Simulation summary

At the r²SCAN level, trigonal Ti₆O (P-31m, no. 162) (under uniaxial strain of +2.4% in the [0001] direction) shows an atomic volume of 15 Å3/atom. Measurements on unstrained Ti6O (P-31m) find a volume of 15.43 Å³/atom (diffraction).

At the GGA-PBEsol level, trigonal Ba₂SrZn₂ (P-3m1, no. 164) shows a bulk elastic modulus of 18 GPa.

According to PBEsol+D3, trigonal Al₃As₂Sb (P3m1, no. 156) has a computed band gap of 0.7 eV.

According to r²SCAN, rhombohedral Si₃Ge₃N₈ (R-3m, no. 166) has an electron band mass of 0.37 m_0.

At the HSE level, tetragonal MgCd₂Sn (P4/mmm, no. 123) shows a bulk elastic modulus of 49 GPa.

At the M11 level, fergusonite lanthanum niobate (under uniaxial strain of +1.6% in the [001] direction) shows a computed minimum direct energy gap of 11.24 eV. As measured, LaNbO4 (C2/c) has an optical gap of 4.35 eV (from a fit that allows for excitons, at an unstated temperature, by diffuse reflectance, on a powder).

According to GFN1-xTB (tight binding), B5P2As2Sb (R3m) has a bulk elastic modulus of 151 GPa.

At the r²SCAN level, monoclinic Fe₅Ru (C2/m, no. 12) shows a ⟨d⟩ from the Ru site to its 14 NNs of 2.685 Å.